Calculated properties

crystal	space group	case	theory	remark	result	measured
Zr3Ge3N8	R3	-	r²SCAN	-	atomic volume 12.8 Å^3/atom	-
HgPbO3	R32	-	PBE+D3	-	heat of formation -0.65 eV atom⁻¹	-
ordered AlTe0.5Se0.5	R3m	-	GW (G0W0 from PBE)	-	theoretical lowest direct bandgap 2.240 eV	-
Hf2Mo2C3	R3m	-	PET-MAD-S 1.6 (machine-learned potential)	without LO-TO splitting	highest optical phonon frequency at Γ 666 1/cm	-
scandium orthoaluminate (ScAlO3)	R3	(0001) biaxial strain, ε = -1%	PET-MAD-S 1.6+D3(BJ) (machine-learned potential)	-	elastic strain energy 2.936 meV per atom; mean in-plane stress σ∥ (positive = tensile) -4.795 GPa	-
HfPtNi2Si4	Pm	-	PBEsol	-	atomic volume 13.9 Å^3/atom	-
Ca2TiReO6	Fm-3m	-	MACE-MPA-0 (machine-learned potential)	-	VRH shear modulus G 69.60 GPa; Young's modulus (Voigt–Reuss–Hill average) 186.0 GPa; C11 342.0 GPa; C12 112.5 GPa; C44 49.20 GPa; polycrystalline Poisson's ratio ν (Hill average) 0.336	-
Pb3F5I	Cmc21	+2.4% shear strain between [010] and [100]	PBEsol	-	theoretical lowest direct bandgap 3.562 eV	-
Ti2ZrSnO8	I-4	uniaxial strain ε = -2.4% along [001]	PET-OMAD-S+D3(BJ) (machine-learned potential)	-	elastic strain energy 4.431 meV per atom; uniaxial stress σ (positive in tension) -5.882 GPa	-
layered hexagonal AlN	P63/mmc	-	GW (G0W0 from LDA)	-	theoretical lowest direct bandgap 4.819 eV	AlN (F-43m): smallest direct gap = 5.93 eV (film, spectroscopic ellipsometry)
Pt2Pd2GeSi3	Pm	(001) biaxial strain, ε = -2%	PBE	-	DOS within ~0.2 eV of EF 0.267 states/eV per atom; elastic strain energy 8.939 meV per atom; mean in-plane stress σ∥ (positive = tensile) -4.608 GPa	-
HgCdSeTe	Pmm2	-	PBEsol+D3(BJ)	-	theoretical band gap Eg 0.00 eV	-